DFT results

crystal  symmetry  system  method  volume per atom [Å^3/atom]  measured
Magnéli phase Ti₉O₁₇  -  +2% biaxial strain in the (010) plane  HSE06 hybrid DFT  10.7  unstrained Ti9O17 (P-1): volume = 10.45 Å³/atom (diffraction)
Rh3ReAs4  Pm  +2% biaxial strain in the (001) plane  PET-OMAD-S (machine-learned potential)  15.7  -